Simulation summary

We ran r2SCAN+rVV10 on InAl3Sb4 (P-43m) (at 300 K) and found that its κ_lat is 21 W/m-K, its phonon thermal conductivity of the isotopically pure crystal is 21 W/m-K, its lattice thermal conductivity at a crystallite size of 100 nm is 7.7 W/m-K, its lattice thermal diffusivity (D_lat) is 17 mm²/s, its volumetric heat capacity at constant volume is 1.26 MJ/(m³ K) and its mode-heat-capacity-weighted average anharmonic linewidth as a percentage of frequency is 0.35.

When La5B4N9 (Pbcm) (at 300 K) is calculated with DFT (r2SCAN), the a-axis phonon thermal conductivity κph is 1.8 W/m-K, the lattice thermal conductivity along the b axis is 1.9 W/m-K and the c-axis lattice thermal conductivity is 2.2 W/m-K.

We ran DFT (r2SCAN) on the barium strontium silicide BaSrSi₄ (Pnma) (at 300 kelvin) and found that its κ_lat is 1.0 W/m-K, its phonon thermal conductivity of the isotopically pure crystal is 1.0 W/m-K, its lattice thermal conductivity at a crystallite size of 100 nm is 0.80 W/m-K, its lattice thermal diffusivity (D_lat) is 0.76 mm²/s, its volumetric heat capacity at constant volume is 1.33 MJ/(m³ K) and its mode-heat-capacity-weighted average anharmonic linewidth as a percentage of frequency is 3.2.

When Hg2GeO4 (Fddd) (at 600 K) is calculated with r2SCAN+rVV10, the a-axis phonon thermal conductivity κph is 1.3 W/m-K, the lattice thermal conductivity along the b axis is 0.81 W/m-K and the c-axis lattice thermal conductivity is 2.6 W/m-K.

When K2Mo2O7 (P-1) (at 300 K) is calculated with DFT (r2SCAN), the a-axis phonon thermal conductivity κph is 0.71 W/m-K, the lattice thermal conductivity along the b axis is 1.1 W/m-K and the c-axis lattice thermal conductivity is 0.80 W/m-K.

We ran DFT (r2SCAN) on the copper palladium oxide CuPdO₂ (Pmna) (at 300 kelvin) and found that its κ_lat is 60 W/m-K, its phonon thermal conductivity of the isotopically pure crystal is 64 W/m-K, its lattice thermal conductivity at a crystallite size of 100 nm is 24 W/m-K, its lattice thermal diffusivity (D_lat) is 22 mm²/s, its volumetric heat capacity at constant volume is 2.77 MJ/(m³ K) and its mode-heat-capacity-weighted average anharmonic linewidth as a percentage of frequency is 0.55.

We ran DFT (r2SCAN) on Al₂B₂F₂O₆Sn (I4₁/amd) (at 300 kelvin) and found that its κ_lat is 4.0 W/m-K, its phonon thermal conductivity of the isotopically pure crystal is 4.0 W/m-K, its lattice thermal conductivity at a crystallite size of 100 nm is 2.6 W/m-K, its lattice thermal diffusivity (D_lat) is 2.1 mm²/s, its volumetric heat capacity at constant volume is 1.88 MJ/(m³ K) and its mode-heat-capacity-weighted average anharmonic linewidth as a percentage of frequency is 1.2.

When Heusler Co₂GaMn (at 600 kelvin) is calculated with DFT (r2SCAN) (remark: metallic, and in good metals electrons carry most of the heat; by PBEsol, their part is 26 W/(m K) at 300 K; the lattice part leaves out scattering by electrons, so may be too high), the κ_lat is 15 W/m-K, the phonon thermal conductivity of the isotopically pure crystal is 15 W/m-K, the lattice thermal conductivity at a crystallite size of 100 nm is 12 W/m-K, the lattice thermal diffusivity (D_lat) is 4.2 mm²/s, the volumetric heat capacity at constant volume is 3.54 MJ/(m³ K) and the mode-heat-capacity-weighted average anharmonic linewidth as a percentage of frequency is 0.94.

We ran DFT (r2SCAN) on scheelite-type barium tungstate (at 300 kelvin) and found that its a-axis phonon thermal conductivity κph is 2.6 W/m-K, its lattice thermal conductivity along the b axis is 2.6 W/m-K and its c-axis lattice thermal conductivity is 2.2 W/m-K. In the lab, it shows a thermal conductivity of 2.32 W/(m K) (in the basal plane, at 323 K, by the laser flash method, on a single crystal) and a thermal conductivity of 2.26 W/(m K) (along c, at 323 K, by the laser flash method, on a single crystal).

We ran DFT (r2SCAN) on europium fluorochloride (P4/nmm) (at 300 kelvin) and found that its κ_lat is 3.0 W/m-K, its phonon thermal conductivity of the isotopically pure crystal is 3.0 W/m-K, its lattice thermal conductivity at a crystallite size of 100 nm is 2.3 W/m-K, its lattice thermal diffusivity (D_lat) is 1.5 mm²/s, its volumetric heat capacity at constant volume is 2.00 MJ/(m³ K) and its mode-heat-capacity-weighted average anharmonic linewidth as a percentage of frequency is 2.6.

When BCCa₃Cl₂N (Pnma) (at 300 kelvin) is calculated with DFT (r2SCAN), the κ_lat is 3.2 W/m-K, the phonon thermal conductivity of the isotopically pure crystal is 3.3 W/m-K, the lattice thermal conductivity at a crystallite size of 100 nm is 2.7 W/m-K, the lattice thermal diffusivity (D_lat) is 1.8 mm²/s, the volumetric heat capacity at constant volume is 1.80 MJ/(m³ K) and the mode-heat-capacity-weighted average anharmonic linewidth as a percentage of frequency is 1.6.

We ran DFT (r2SCAN) on AsCu₂Ge₂P₃ (C2) (at 300 kelvin) (remark: metallic, and in good metals electrons carry most of the heat; the lattice part leaves out scattering by electrons, so may be too high) and found that its κ_lat is 15 W/m-K, its phonon thermal conductivity of the isotopically pure crystal is 16 W/m-K, its lattice thermal conductivity at a crystallite size of 100 nm is 6.6 W/m-K, its lattice thermal diffusivity (D_lat) is 7.9 mm²/s, its volumetric heat capacity at constant volume is 1.94 MJ/(m³ K) and its mode-heat-capacity-weighted average anharmonic linewidth as a percentage of frequency is 0.93.

We ran r2SCAN+rVV10 on 1T-platinum(IV) sulfide (at 600 kelvin) and found that its a-axis phonon thermal conductivity κph is 59 W/m-K, its lattice thermal conductivity along the b axis is 59 W/m-K and its c-axis lattice thermal conductivity is 2.8 W/m-K.

When Er2Sn2O7 (Fd-3m) (at 300 K) is calculated with DFT (r2SCAN), the κ_lat is 3.0 W/m-K, the phonon thermal conductivity of the isotopically pure crystal is 3.0 W/m-K, the lattice thermal conductivity at a crystallite size of 100 nm is 2.1 W/m-K, the lattice thermal diffusivity (D_lat) is 1.2 mm²/s, the volumetric heat capacity at constant volume is 2.57 MJ/(m³ K) and the mode-heat-capacity-weighted average anharmonic linewidth as a percentage of frequency is 4.6.

We ran DFT (r2SCAN) on Sr2BiScO6 (P21/c) (at 300 K) and found that its a-axis phonon thermal conductivity κph is 3.6 W/m-K, its lattice thermal conductivity along the b axis is 3.5 W/m-K and its c-axis lattice thermal conductivity is 3.8 W/m-K.

When FeLa₄OS₆ (Cm) (at 600 kelvin) is calculated with DFT (r2SCAN), the a-axis phonon thermal conductivity κph is 0.50 W/m-K, the lattice thermal conductivity along the b axis is 0.52 W/m-K and the c-axis lattice thermal conductivity is 0.55 W/m-K.

We ran DFT (r2SCAN) on B₆C (R3̄m) (at 300 kelvin) and found that its a-axis phonon thermal conductivity κph is 150 W/m-K, its lattice thermal conductivity along the b axis is 150 W/m-K and its c-axis lattice thermal conductivity is 99 W/m-K.

We ran r2SCAN+rVV10 on chalcopyrite GaInSb₂ (at 600 kelvin) and found that its a-axis phonon thermal conductivity κph is 6.0 W/m-K, its lattice thermal conductivity along the b axis is 6.0 W/m-K and its c-axis lattice thermal conductivity is 5.5 W/m-K.

We ran r2SCAN+U on GeMnO₆Te (P3̄1c) (at 600 kelvin) and found that its a-axis phonon thermal conductivity κph is 6.0 W/m-K, its lattice thermal conductivity along the b axis is 6.0 W/m-K and its c-axis lattice thermal conductivity is 2.8 W/m-K.

We ran DFT (r2SCAN) on the indium hafnium tantalum oxide InHfTaO₆ (P3̄1c) (at 600 kelvin) and found that its a-axis phonon thermal conductivity κph is 4.2 W/m-K, its lattice thermal conductivity along the b axis is 4.2 W/m-K and its c-axis lattice thermal conductivity is 3.3 W/m-K.

We ran DFT (r2SCAN) on AsCa₂PZn (Cmc2₁) (at 300 kelvin) and found that its a-axis phonon thermal conductivity κph is 4.2 W/m-K, its lattice thermal conductivity along the b axis is 1.8 W/m-K and its c-axis lattice thermal conductivity is 2.8 W/m-K.

We ran r2SCAN+U on Ba₂HMnO₉V₂ (P2₁/m) (at 300 kelvin) and found that its κ_lat is 1.4 W/m-K, its phonon thermal conductivity of the isotopically pure crystal is 1.4 W/m-K, its lattice thermal conductivity at a crystallite size of 100 nm is 1.2 W/m-K, its lattice thermal diffusivity (D_lat) is 0.64 mm²/s, its volumetric heat capacity at constant volume is 2.19 MJ/(m³ K) and its mode-heat-capacity-weighted average anharmonic linewidth as a percentage of frequency is 3.4.

When the lanthanum yttrium iron oxide La₃YFe₄O₁₂ (Pm) (at 300 kelvin) is calculated with r2SCAN+U, the κ_lat is 4.5 W/m-K, the phonon thermal conductivity of the isotopically pure crystal is 4.5 W/m-K, the lattice thermal conductivity at a crystallite size of 100 nm is 2.9 W/m-K, the lattice thermal diffusivity (D_lat) is 1.6 mm²/s, the volumetric heat capacity at constant volume is 2.80 MJ/(m³ K) and the mode-heat-capacity-weighted average anharmonic linewidth as a percentage of frequency is 3.0.

We ran DFT (r2SCAN) on the rubidium platinum sulfide RbPt₂S₃ (R3̄m) (at 300 kelvin) and found that its a-axis phonon thermal conductivity κph is 3.7 W/m-K, its lattice thermal conductivity along the b axis is 3.7 W/m-K and its c-axis lattice thermal conductivity is 0.58 W/m-K.